DFT-PBEsol run on Lu₂O₂S [#164], neutral point defect V_S, cell size N_atoms = 30 finished: computed widest gap near the Fermi level = 1.348 eV, computed gap between filled and empty levels = 0.774 eV [measured: undoped Lu2O2S (P-3m1): band gap = 4.48 eV (powder, diffuse reflectance)]
DFT-HSE06 run on ReSTe [F-43m] finished: computed widest gap near the Fermi level = 0.600 eV, computed gap between filled and empty levels = 0.600 eV
HSE12 run on HgZn₅S₄Se₂ [#156], point defect As_S (site 1 of 4), on 1 of 16 sublattice sites (remark: doubtful: the run may have ended in a false, metastable or unconverged electronic or spin state) finished: computed widest gap near the Fermi level = 1.873 eV, net spin moment of the cell = 0.000 μB, largest spin moment on one atom = 0.081 μB
DFT-PBEsol run on 2H-GaP, point defect Bi_Ga, with 6.25% bismuth finished: computed widest gap near the Fermi level = 0.650 eV, computed gap between filled and empty levels = 0.650 eV [measured: GaP (wurtzite, P63mc): band gap = 2.13 eV (nanostructure, 4 K)]
HLE16 run on SnTeS₄, 2D sheet finished: computed widest gap near the Fermi level = 1.374 eV, computed gap between filled and empty levels = 1.374 eV
rVV10 run on SnS₂ [#166], point defect Hf_Sn (site 2 of 2), on 1 of 12 sublattice sites finished: computed widest gap near the Fermi level = 0.466 eV, computed gap between filled and empty levels = 0.466 eV [measured: undoped SnS2 (CdI2 type, P-3m1): band gap = 2.21 eV (indirect, optical absorption)]
PBE0-1/3 run on Li₂SiTeO₆ [#146] finished: computed widest gap near the Fermi level = 7.211 eV, computed gap between filled and empty levels = 7.211 eV
DD-PBE0 run on AuAlS₂ [#13], neutral point defect V_S, cell size N_atoms = 32 finished: computed widest gap near the Fermi level = 1.884 eV, computed gap between filled and empty levels = 1.884 eV